| Formula | Space group | System | Theory | Remark | Computed band gap [eV] | expt. |
|---|---|---|---|---|---|---|
| WMoTe₄ | #59 | - | DFT-PBE | doubtful: the k-points may have missed a band edge, or a crossing of bands | 0.8 | - |
| Ge₅Si₃ | #156 | - | hybrid DFT (HSE06) | - | 1.0 | - |
| CuAlC₂O₆ | #148 | -0.75% biaxial strain in the (0001) plane | WC | - | 1.3 | - |
| InGaPSb | #25 | - | RPBE | doubtful: so small a gap may close between the k-points | 0.0 | - |
| MoSeS | P-3m1 | +1.2% biaxial strain in the (0001) plane | hybrid DFT (HSE06) | - | 1.0 | MoSeS (P3m1): optical gap 1.68 eV (film, 1 layer, photoluminescence) |
| SnBrI | - | sheet, on the lattice of PbBrI | HSEsol | - | 2.8 | - |
| AlNbO4 | P21 | - | DFT-PBEsol | - | 2.6 | - |
| VNbO₄ | #65 | +2% biaxial strain in the (100) plane | DFT-PBE | - | 0.0 | - |
| In₄Ga₂N₃As₃ | #8 | - | PBE+SOC | - | 0.0 | - |
| HgZnSSe | #160 | - | HSE06@PBE | - | 1.0 | - |
| V₂CSi | #166 | on the lattice of Nb2CSi | DFT-PBE | - | 0.0 | - |
| ZrCuHg2 | F-43m | +3% biaxial strain in the (001) plane | DFT-PBEsol | - | 0.0 | - |